Simulation summary

compound, symmetry, case, measured, functional, volume [Å³ per atom]
FeB-type HfSi, Pnma, under biaxial strain of +0.5% in the (100) plane, unstrained HfSi (Pnma): volume 16.97 Å³/atom (diffraction), r2SCAN meta-GGA, 17.0
MgScNi4, F-43m, -, -, PET-OMat-S (machine-learned potential), 13.3
P2O3, R3m, -, P2O3 (P21/m): volume 16.60 Å³/atom (diffraction), BEEF-vdW, 18.1
BeMg2O3 (beryllium magnesium oxide), Imm2, -, -, PET-OMat-S (machine-learned potential), 10.3
ZnTi5, P-6m2, -, -, WC, 16.3
intermetallic Hf3Bi, Pm-3n, -, -, PET-OMAD-S (machine-learned potential), 21.7
Cs2HfF6 (cesium hafnium fluoride), P-3m1, -, volume 19.65 Å³/atom (diffraction), mBEEF, 20.2
Xe, P63/mmc, -, -, sX-LDA, 52.2